Computed values

Compound; Space group; System; Method; Remark; Result; experiment
Rb2PdH2; I4/mmm; -; DFT (LDA); -; hole effective mass m_h* harmonically averaged over directions 2.167 m₀; -
Ag2CdSiS4; I-42m; -; DFT-HSE06; -; theoretical band gap 2.10 eV; Ag2CdSiS4 (Pmn21): band gap = 2.56 eV (powder, diffuse reflectance)
ScAgCd2; Fm-3m; +1.6% (111) biaxial strain; SevenNet-l3i5 (machine-learned potential); without LO-TO splitting; highest-frequency Γ mode without LO–TO splitting 163 cm^-1; -
Zn4S3Te; R3m; -4.5% uniaxial strain along [0001]; DFT-r2SCAN; -; "E_strain 15.67 meV/atom; tension-positive uniaxial stress -5.047 GPa"; -
L12 Pt3Sn; Pm-3m; +0.5% biaxial strain in the (111) plane; DFT-PBEsol; -; cell volume per atom 16.2 Å³/atom; unstrained Pt3Sn (Pm-3m): volume = 16.00 Å³/atom (diffraction)
TiW; P4/nmm; -; DFT-r2SCAN; without LO-TO splitting; highest-frequency Γ mode without LO–TO splitting 272 cm^-1; -
MgLa2HfO6; R-3; -; HSE06+BSE; doubtful; "binding energy E_b of the lowest-energy direct exciton 0.669 eV; optical gap (lowest bright exciton) 5.774 eV; index of refraction n at a wavelength of 589 nm accounting for electron-hole attraction 2.126"; -
cubic antiperovskite Ni3InC; -; -; DFT-PBEsol; -; bulk modulus K 213 GPa; -
Ba4As2HBr; R-3m; +3% (0001) biaxial strain; DFT-r2SCAN; -; relative change in the (0001) interplanar spacing -5.861 %; -
CsLiTe; P-6m2; -; DFT-PBEsol; -; "isotropic shear modulus μ (Hill approximation) 11.37 GPa; Hill Young's modulus E_H 28.20 GPa; elastic modulus C11 36.97 GPa; elastic modulus C12 13.16 GPa; elastic modulus C13 8.09 GPa"; -
SrAgLiGe2; I-4m2; constrained to the SrAgCuGe2 lattice; DFT-r2SCAN; -; theoretical band gap 0.00 eV; -
GaAlB2N4; Pm; -; PET-OMAD-S (machine-learned potential); -; Debye temperature (elastic) 1018 K; -
ordered In0.2Sc0.2Al0.6N; R3m; +1.2% uniaxial strain parallel to [0001]; DFT-PBEsol; -; static dielectric constant ε_0 10.8; -
Ni2CuAl3; P-3m1; constrained to the Pd2CuAl3 lattice; DFT-HSE06; -; theoretical band gap 0.00 eV; -
TaNbCu3Al3; P4mm; -1.5% biaxial strain in the (001) plane; r2SCAN+D3(BJ)-ATM; -; "D(E) averaged from about 0.2 eV below to about 0.2 eV above E_F 0.473 states/eV per atom; E_strain 4.694 meV/atom; half-trace of the in-plane stress tensor (compression negative) -3.560 GPa"; -
Ca4TaSbN6; C2; -; HSEsol+SOC; -; theoretical band gap 2.53 eV; -